Computed values

Ta5Ge3 (I4/mcm) by HSE06 → volume 16.4 Å³/atom
cubic hafnium(IV) nitride (I-43d, No. 220) by vdW-DF2 → volume 11.8 Å³/atom; vs expt.: volume 10.75 Å³/atom (diffraction)
Co2FeSi (Fm-3m) by vdW-DF2 → volume 11.8 Å³/atom
aluminum antimonide by vdW-DF3-opt2 → volume 29.6 Å³/atom; vs expt.: volume 28.86 Å³/atom (diffraction)
Li2WO3(TeO3) (P21/c, No. 14) by SCAN → volume 12.1 Å³/atom; vs expt.: volume 12.21 Å³/atom (293 K, diffraction)
NaCrSi2O6 (C2/c) by r2SCANh → volume 10.4 Å³/atom; vs expt.: volume 10.47 Å³/atom (diffraction)
tetragonal spinel LiZnNbO4 (P4322) by r2SCAN+D3 → volume 10.9 Å³/atom; vs expt.: volume 11.09 Å³/atom (diffraction)
Ba3Ta2Se9 (P21/c, No. 14) by r2SCANh → volume 29.3 Å³/atom; vs expt.: volume 28.37 Å³/atom (273 K, diffraction)
C15 LaRu2 (Fd-3m) by BLYP → volume 20.2 Å³/atom; vs expt.: volume 19.10 Å³/atom (diffraction)
YNiAl2 (Cmcm, No. 63) by vdW-DF3-opt2 → volume 17.6 Å³/atom
KSi2P3 (C2/c) by vdW-DF2 → volume 24.0 Å³/atom; vs expt.: volume 22.44 Å³/atom (296 K, diffraction)
monoclinic hafnium oxide (P21/c, No. 14) by MACE-MPA-0 (a learned potential that was trained on PBE), at its own relaxed structure and not DFT's → volume 11.8 Å³/atom; vs expt.: volume 11.53 Å³/atom (diffraction)
rocksalt samarium monosulfide, 4f electrons in the valence by B3LYP → volume 28.0 Å³/atom; vs expt.: volume 23.15 Å³/atom (diffraction)
silver indium telluride (I-42d, No. 122) by HSE06 → volume 34.1 Å³/atom; vs expt.: volume 33.02 Å³/atom (diffraction)
rubidium titanyl phosphate (Pna21, No. 33) by MS2 → volume 13.9 Å³/atom; vs expt.: volume 13.91 Å³/atom (293 K, diffraction)
arsenic triiodide (R-3, No. 148) by RPBE (remark: it relaxed far from the starting structure) → volume 79.0 Å³/atom; vs expt.: volume 40.19 Å³/atom (diffraction)